{"compound": "full-Heusler Co2TiSi", "method": "HSE06+D3", "spin moment at the Co site [μ_B]": 1.35, "spin moment at the Ti site [μ_B]": 0.31}
{"compound": "Heusler Co2TiSn", "space_group": "No. 225", "method": "r²SCAN", "spin moment at the Co site [μ_B]": 1.26, "lab value": "ordered moment 1.03 μB (for Co, Moment per Co)"}
{"compound": "CdI2-type CoI2", "method": "r²SCAN+rVV10", "spin moment at the Co site [μ_B]": 2.50}
{"compound": "CoBr2", "space_group": "P-3m1", "method": "MS2", "spin moment at the Co site [μ_B]": 2.58, "lab value": "ordered moment 2.86 μB (for Co, 4.2 K)"}